First-principles data

According to PET-OMat-S (machine-learned potential), a neutral vacancy on the lanthanum sublattice in monoclinic lanthanum rhodium antimonide (LaRhSb₂) in C2/m, no. 12 (32-atom cell, chemical potentials of the pure elements) has a formation energy of 3.52 eV.
According to GGA-PBEsol, rhombohedral Sr₂BiSbO₆ in R3, no. 146 has a mean electronic relative permittivity of 4.459, a long-wavelength refractive index (mean over directions) of 2.111 and a birefringence (extraordinary less ordinary index) of -0.190.
According to HSE06 hybrid DFT, triclinic MgCd₃HgSeTe₄ in P1, no. 1 (remark: doubtful: it includes the strain energy of another functional's geometry) has an energy of mixing from Cd4HgSeTe4 and Mg4HgSeTe4 in the I-4 structure of 0.549 meV/atom.
At the r2SCAN meta-GGA level, a neutral vacancy on the potassium sublattice (site 2 of 2) in tetragonal K₂NaSbO₄ in I-4, no. 82 (32-atom cell, chemical potentials of the pure elements) shows a formation energy of 4.67 eV.
At the vdW-DF2 level, a two-dimensional (2D) nanosheet of trigonal ZrP₂O₆F₂ in P-3m1, no. 164 (3 layers thick) shows an electron affinity of 4.51 eV.
At the WC level, the (001) surface of monoclinic AgPbAsS₃ in P2₁/c, no. 14 (film thickness 10.9 Å) (remark: doubtful: it includes the strain energy of another functional's geometry) shows a surface energy of 0.29 J/m2.
At the r2SCAN meta-GGA level, the (100) surface of monoclinic Zr₄PtZn intermetallic in C2/m, no. 12 (film thickness 16.3 Å) (remark: doubtful: it includes the strain energy of another functional's geometry) shows a surface energy of 2.16 J/m2.
At the r2SCAN+rVV10 level, the (110) surface of tetragonal manganese tin telluride (MnSn₄Te₅) in I4, no. 79 (film thickness 6.9 Å) (remark: not the ground state) shows a largest spin moment on one atom of 4.527 μB.
At the GGA-PBEsol level, the (001) surface of tetragonal GeSiO₄ in P-42₁m, no. 113 (film thickness 16.7 Å) shows an ionization energy of 6.34 eV.
According to OFR2, a sulfur dopant on an oxygen site (4-fold site) in rhombohedral yttrium uranium oxide (Y₆UO₁₂) in R-3, no. 148 (sublattice concentration 1/24) (remark: doubtful: it includes the strain energy of another functional's geometry) has a substitution energy of 4.03 eV.
According to GGA-PBEsol, the (100) surface of monoclinic Pt₄Ag intermetallic in C2/m, no. 12 (film thickness 12.2 Å) has a surface energy of 2.06 J/m2.
At the r2SCAN meta-GGA level, rhombohedral Y₄RuIr₂ intermetallic in R-3m, no. 166 shows a lattice constant a of 4.804 Å, a lattice constant c of 23.46 Å, a density of 8.937 g/cm³, a mean distance to the nearest neighbour of 2.932 Å and a shortest distance between two atoms of 2.932 Å.
At the HISS level, tetragonal scandium rhodium silver boride (Sc₂Rh₄Ag₂B) in I4/mmm, no. 139 shows an elastic constant C33 of 249.3 GPa, an elastic constant C44 of 63.90 GPa, a Poisson's ratio (Hill average) of 0.331, a longitudinal speed of sound in a polycrystal of 5.290 km/s, a transverse speed of sound in a polycrystal of 2.660 km/s and an elastic Debye temperature of 362.2 K.
In experiments on AgSe2TaO7 (Cmcm), the volume is 13.96 Å³/atom (293 K, diffraction). At the HSE06+D3 level, AgSe2TaO7 in Cmcm shows a volume of 14.3 Å³/atom.
At the r2SCAN+D3(BJ) level, a neutral vacancy on the hafnium sublattice (3-fold site) in trigonal Hf₂SnS₅Te in P3m1, no. 156 (cell size N_atoms = 36) shows a density of states within about 0.4 eV of the Fermi level of 0.116 states/eV per atom.
At the SevenNet-0 (machine-learned potential) level, CaBi2F8 in I4/mmm (remark: without LO-TO splitting) shows a highest zone-center phonon frequency of 384 cm-1.
According to r2SCAN+SOC, a platinum dopant on a tin site in tetragonal CoSn₂ intermetallic in I4/mcm, no. 140 (sublattice concentration 1/16) has a density of states within about 0.4 eV of the Fermi level of 0.614 states/eV per atom.
According to r2SCAN meta-GGA, the (11-20) surface of Y2C in P-3m1 (5.3 Å film) has a surface energy of 1.34 J/m2.
At the r2SCAN meta-GGA level, rhombohedral Nb₆Cu₇ intermetallic in R-3m, no. 166 shows a volume of 14.4 Å³/atom.
At the r2SCAN meta-GGA level, a neutral vacancy on the oxygen sublattice (next to 2 Na and 2 Zn) in monoclinic potassium sodium zinc oxide (KNaZn₃O₄) in Cm, no. 8 (27-atom cell, chemical potentials of the pure elements) shows a formation energy of 4.43 eV.
According to GGA-PBEsol, the (101) surface of tetragonal RhCu intermetallic in I4₁/amd, no. 141 (film thickness 9.9 Å) has a surface energy of 2.24 J/m2.
At the r2SCAN meta-GGA level, tetragonal ScIn intermetallic in P4/mmm, no. 123 shows a lattice constant a of 3.222 Å and a lattice constant c of 4.289 Å.
According to vdW-DF-C09, the (010) surface of monoclinic KGeF₂Cl in P2₁/m, no. 11 (film thickness 8.8 Å) has a computed smallest direct gap of 3.677 eV.
According to HSE06 hybrid DFT, a neutral interstitial copper atom in tetragonal hafnium zirconium oxide (HfZrO₄) in I4₁md, no. 109 (cell size N_atoms = 24) has a largest shift of a host atom of 0.339 Å.
According to r2SCAN+SOC, a zinc dopant on an aluminum site (8-fold site) in tetragonal BaGa₄Al₃ intermetallic in P4/mmm, no. 123 (4.17% Zn doping) has a density of states within about 0.4 eV of the Fermi level of 0.263 states/eV per atom.
At the vdW-DF level, BaLaTi2O6 in P4/mmm shows a density of states within about 0.4 eV of the Fermi level of 0.281 states/eV per atom.
According to DFT-LDA, the (11-20) surface of trigonal MgCd₃S₃Se in P3m1, no. 156 (film thickness 4.1 Å) has a computed smallest direct gap of 2.494 eV.
At the r2SCAN meta-GGA level, tetragonal YScAg₄ intermetallic in P4/mmm, no. 123 shows a computed band gap of 0.00 eV.
According to LDA+U, the (110) surface of orthorhombic zinc cadmium oxide (Zn₂CdO₃) in Cmc2₁, no. 36 (film thickness 10.1 Å) has an ionization energy of 6.29 eV.
According to HSE06 hybrid DFT, SnZnO2 in P-1 has a lattice constant a of 3.372 Å, a lattice constant b of 8.343 Å and a lattice constant c of 9.267 Å.
At the r2SCAN meta-GGA level, monoclinic In₂AlP₂Sb in Cm, no. 8 shows a lattice constant b of 12.57 Å, a density of 4.567 g/cm³, a mean distance to the nearest neighbour of 2.481 Å and a mean distance from Al to its 4 nearest neighbours of 2.506 Å.
According to r2SCAN meta-GGA, a ruthenium dopant on a cobalt site (next to 4 B, 2 Co and 9 Ni) in orthorhombic iron cobalt nickel boride (FeCo₄Ni₃B₄) in Amm2, no. 38 (sublattice concentration 1/12) has a lattice constant a of 7.173 Å, a lattice constant b of 4.174 Å, a lattice constant c of 7.051 Å, a mean distance from the doped site to its 15 nearest neighbours of 2.498 Å and a change in volume per atom of 1.461 %.